[r²SCAN+rVV10+SOC] V7Ir (I4/mmm), neutral Ir vacancy, 32-atom cell: density of states within about 0.4 eV of the Fermi energy = 1.104 states/eV per atom
[HSE06] AgZnGaTe3 (P1): effective mass of electrons = 0.10 m_0
[OFR2] SrCaIr₂Si₂ (P4mm), neutral vacant Ir site (Va_Ir), 24-atom host supercell: density of states within about 0.4 eV of the Fermi energy = 0.504 states/eV per atom
[r2SCAN] MnFePt₂Ni₄ (C2/m), Fe-site Al (Al_Fe), sublattice concentration 1/4: unit cell dimension a = 5.416 Å, b-axis length = 5.415 Å, cell parameter along the c axis = 7.328 Å, average nearest-neighbor distance at the 12-coordinate dopant site = 2.576 Å, atomic volume change ΔΩ/Ω0 = -0.057 %
[HSE06] Lu₂Ge₂O₇ (C2/m): minimum interatomic distance = 1.739 Å
[HSE06] AsP, As-site Ge (Ge_As) in a sheet, x_Ge = 6.25%: computed highest occupied to lowest unoccupied eigenvalue gap = 1.264 eV, net μ_spin per cell = 1 μB, maximum local spin moment = 0.212 μB
[LDA] Fe₂Pd₃Au (P4/mmm), (110) surface plane, 3.9 Å thick: E_vac − EF = 5.04 eV
[r2SCAN] ZnGa₃Al₁₂ (P4/mmm), neutral N interstitial (Nᵢ), 32-atom host supercell: largest atomic shift in the host crystal = 0.484 Å
[r²SCAN+D3(BJ)] TaSn₃S₇Se (P3m1), neutral Se antisite on the Sn site (Se_Sn) (site 3 of 3), 36-atom simulation cell, with respect to the elemental phases: formation enthalpy = 2.56 eV
[EAM (force field)] Co₂NiCu (R3m), (11-20) surface plane, 6.2 Å thick: surface energy = 2.07 J/m2
[r2SCAN] Ta₄Ru₃Al (P4/mmm), (110) surface plane, 10.6 Å thick: computed band gap Eg = 0.00 eV
[GW (G0W0 from PBEsol)] WMoS4 (Pc), sheet, 1 layer: computed minimum direct energy gap = 2.772 eV [expt.: bulk WMoS4 (alloy, P63/mmc): smallest direct gap = 1.85 eV (photoluminescence)]
[r2SCAN] Zr₂Ti₂VN₅ (I4mm), (110) surface plane, 6.5 Å thick: density of states within about 0.2 eV of the Fermi energy = 0.437 states/eV per atom
[LDA] SiSn (I2₁3), (001) surface plane, H-terminated 10.7 Å slab: computed band gap Eg = 0.00 eV
[r²SCAN+D3(BJ)] In₄Ga₄Se₇Te (P1), neutral vacant Se site (Va_Se) (site 7 of 7), 32-atom simulation cell, with respect to the elemental phases: formation enthalpy = 2.79 eV
[HSE06] CsRbPtC₂ (P3m1), (11-20) surface plane, 11.0 Å thick: average nearest-neighbor distance ⟨dNN⟩ = 2.118 Å, geometric slab thickness excluding atomic radii = 8.871 Å, minimum interatomic distance = 1.259 Å
[HISS] Sr₂Cu₄ZnSi₃ (C222), Si-site Ga (Ga_Si) (4-fold site), sublattice concentration 1/9: density of states within about 0.4 eV of the Fermi energy = 0.297 states/eV per atom
[PBEsol] A15 Fe, (001) surface plane, 9.4 Å thick: computed band gap Eg = 0.00 eV [expt.: bulk Fe (Im-3m): band gap = 0 eV (a metal, no gap)]
[MACE-MPA-0 (machine-learned potential)] Mg₄AuSn (R-3m), Mg-site Ga (Ga_Mg) (10-fold site), sublattice concentration 1/16: substitution energy = 0.16 eV
[WC] FeCo₄, slab model of the (0001) surface, roughly 8 Å in thickness, a {111} face of the cubic parent, outermost cobalt substituted with platinum: density of states within about 0.2 eV of the Fermi energy = 0.845 states/eV per atom, spin polarisation in the vicinity of the Fermi level = -50.90 %, maximum local spin moment = 2.628 μB
[optB88-vdW] Zr2TiSi2 (P4/mbm), Sc substituting for Ti, 1 in 6 (remark: doubtful: it includes the strain energy of another functional's geometry): substitution energy = 0.03 eV
[PBEsol] In₂Se (P-3m1), (10-11) surface plane, 8.9 Å thick: density of states within about 0.2 eV of the Fermi energy = 0.341 states/eV per atom
[optB88-vdW] Sn₅Ge₁₀Si (P3m1), neutral interstitial Sn (Snᵢ), 48-atom simulation cell, with respect to the elemental phases (remark: doubtful: it includes the strain energy of another functional's geometry): formation enthalpy = 1.16 eV
[PET-OMat-S (machine-learned potential)] AgCuSnTe₃ (P2₁/m), neutral Te antisite on the Ag site (Te_Ag), 24-atom simulation cell, with respect to the elemental phases: formation enthalpy = 0.43 eV
[HISS] Ti₂Co₃Si (P6₃/mmc), (10-10) surface plane, 12.4 Å thick (remark: doubtful: it includes the strain energy of another functional's geometry): surface energy = 2.91 J/m2
[BLYP] Ca₂Ir₃Si (R-3m): density of states within about 0.4 eV of the Fermi energy = 0.620 states/eV per atom
[r²SCAN+rVV10] φ-AgIn2 (I4/mcm), As substituting for In, 1 in 16: density of states within about 0.4 eV of the Fermi energy = 0.338 states/eV per atom
[PBEsol] Sc₄O₅ (I4/m): elastic stiffness constant C33 = 373.0 GPa, elastic stiffness constant C44 = 85.90 GPa, νH = 0.247, vL (polycrystal) = 8.582 km s⁻¹, vt (polycrystal) = 4.976 km s⁻¹, Debye temperature from elastic constants = 730.5 K
[PBEsol] SrHgPb (P6₃mc), (11-20) surface plane, 5.0 Å thick: surface energy = 0.70 J/m2
[PBEsol] AgZn4 (C2/m), (001) surface, 5.5 Å film: E_vac − EF = 4.20 eV
[PET-OMat-S (machine-learned potential)] L12 Pt₃Ag (Pm-3m), Pt-site Ir (Ir_Pt), sublattice concentration 1/24: substitution energy = 0.69 eV
[PBEsol] Mo₃Cr (P4/mmm), Mo-site Nb (Nb_Mo) (14-fold site), sublattice concentration 1/24: substitution energy = -0.30 eV